PET-MAD-S 1.6 (machine-learned potential) run on SrMg2F6 (P-31m, no. 162) finished: cell volume per atom = 13.6 Å^3/atom
PBEsol run on MnAl5 (P6322, no. 182), neutral vacant Mn site, 36-atom supercell finished: D(E) averaged from about 0.4 eV below to about 0.4 eV above EF = 0.421 states/eV per atom, net magnetic moment of the simulation cell (spin only) = 0.002 Bohr magnetons, highest spin magnetic moment among all atomic sites = 0.002 Bohr magnetons
r²SCAN run on HfZrB4 (P6/mmm, no. 191), (11-20) face, film 7.9 angstroms in thickness finished: surface formation energy = 3.64 J m-2
PBEsol run on La4RhAg3 (Pmm2, no. 25) finished: D(E) averaged from about 0.4 eV below to about 0.4 eV above EF = 0.912 states/eV per atom
HSE06 run on potassium tetrachloroferrate(III) (KFeCl4) (P21/c, no. 14), (001) face, film 9.7 angstroms in thickness finished: surface formation energy = 0.04 J m-2
BLYP run on sodium hydrogen difluoride (NaHF2) (Pnnm, no. 58), (001) face, film 10.3 angstroms in thickness finished: E_vac − E_CBM = 1.43 eV
LDA run on Ga6Te5Se (Cm, no. 8), nanosheet, number of layers: 1 (remark: doubtful: it includes the strain energy of another functional's geometry) finished: ΔEf = -0.28 eV atom⁻¹
r²SCAN run on Fe7Ni2 (P-3m1), (0001) surface, 7.3 Å film finished: computed band-gap energy = 0.00 eV
SOGGA run on RbMgSbBr6 (P312, no. 149), (11-20) face, film 3.5 angstroms in thickness (remark: doubtful: it includes the strain energy of another functional's geometry) finished: surface formation energy = 0.17 J m-2
r2SCAN+rVV10 run on Nb2Ru2Au (P4/mbm, no. 127), Cu-for-Au substitution, 1/6 substitution finished: substitution energy = 0.88 eV
WC run on Ga2Al3P3Sb2 (Imm2), (010) surface, 10.1 Å film finished: computed band-gap energy = 0.30 eV
rev-vdW-DF2 run on Ti2Pt2GaSb (I-42d, no. 122) finished: computed band-gap energy = 0.74 eV
WC run on fluorite calcium fluoride finished: computed band-gap energy = 7.17 eV [observed: band gap 12.0 eV (fluorite)]
HSE06 run on Hf2S3 (R-3, no. 148) finished: D(E) averaged from about 0.2 eV below to about 0.2 eV above EF = 0.274 states/eV per atom
r2SCAN+D3(BJ) run on HfZrS3Te (P2/m, no. 10), Nb-for-Hf substitution (4-fold site), 1/4 substitution (remark: doubtful) finished: net magnetic moment of the simulation cell (spin only) = 0.250 Bohr magnetons, highest spin magnetic moment among all atomic sites = 0.224 Bohr magnetons
HSE06 run on Ca2CdSb2 (Pnma, no. 62), (100) face, film 10.7 angstroms in thickness finished: ionization potential = 3.42 eV
PBEsol run on Pt3Al2 (P63/mmc, no. 194), (0001) face, film 19.4 angstroms in thickness finished: D(E) averaged from about 0.2 eV below to about 0.2 eV above EF = 0.284 states/eV per atom
r²SCAN run on Hf4GaGeC2 (P-6m2, no. 187), (11-20) face, film 4.9 angstroms in thickness finished: nearest-neighbor distance averaged over all atoms = 2.282 Å, z_max − z_min of the slab's atomic positions = 3.258 Å, smallest interatomic separation = 2.121 Å
r2SCAN+D3(BJ) run on BeZn3Te4 (I-42m, no. 121), (100) face, film 6.0 angstroms in thickness finished: ionization potential = 5.43 eV
HSE06 run on Ir4Pt5 (I4/mmm, no. 139), (100) face, film 4.1 angstroms in thickness finished: D(E) averaged from about 0.2 eV below to about 0.2 eV above EF = 0.752 states/eV per atom
HISS run on MnFe2PtNi2 (P4mm, no. 99), (110) face, film 7.4 angstroms in thickness (remark: not the ground state; doubtful: the cells may be in different spin or electronic states, so their differences needn't come from the stated change) finished: D(E) averaged from about 0.2 eV below to about 0.2 eV above EF = 0.199 states/eV per atom, spin polarization P close to the Fermi level = 2.90 %, highest spin magnetic moment among all atomic sites = 4.450 Bohr magnetons
r2SCAN+rVV10 run on Fe4Ni (R-3m, no. 166), (0001) face, film 10.0 angstroms in thickness finished: D(E) averaged from about 0.2 eV below to about 0.2 eV above EF = 1.144 states/eV per atom, spin polarization P close to the Fermi level = -74.46 %, highest spin magnetic moment among all atomic sites = 3.022 Bohr magnetons
HSEsol run on SrYAu2Zn2 (P-3m1), (11-20) surface, 4.5 Å film finished: computed band-gap energy = 0.00 eV
PBEsol run on WMn2Ga (Fm-3m), neutral Ga vacancy, 32-atom cell finished: average displacement of first-nearest-neighbor atoms away from the defect site = -0.101 Å, max. displacement of host atoms = 0.101 Å
MACE-MPA-0 (machine-learned potential) run on Ti3InN2 (P63/mmc, no. 194), neutral In on the Ti site (6-fold site), 48-atom supercell, referenced to the pure elements finished: formation energy = 6.12 eV
HISS run on delafossite ScCuO2 (R-3m, no. 166), (11-20) face, film 6.4 angstroms in thickness finished: computed band-gap energy = 4.16 eV [observed: bulk ScCuO2 (3-layer polytype, R-3m): optical gap 3.88 eV (powder, UV-vis absorption spectra)]
MS-PBEl run on Ti6C2N (P42/mnm, no. 136), (001) face, film 9.2 angstroms in thickness (remark: doubtful: it includes the strain energy of another functional's geometry) finished: surface formation energy = 3.06 J m-2
PBEsol run on RbKSr2Bi2 (P4mm, no. 99) finished: cell volume per atom = 45.5 Å^3/atom
r2SCAN+D4 run on In5N3As2 (R-3m), (11-20) surface, 3.5 Å film finished: E_vac − E_CBM = 4.50 eV
HSE06 run on Ta4GaTeSe3S4 (R3m, no. 160) finished: computed band-gap energy = 0.00 eV
HSE06 run on Ta2V2C3 (P-1), Hf substituting for Ta, 1 in 10 finished: D(E) averaged from about 0.4 eV below to about 0.4 eV above EF = 0.364 states/eV per atom
r²SCAN run on BeAl2SiN4 (I-42m), Zn substituting for Al, 1 in 16 finished: net magnetic moment of the simulation cell (spin only) = 1 Bohr magnetons, highest spin magnetic moment among all atomic sites = 0.125 Bohr magnetons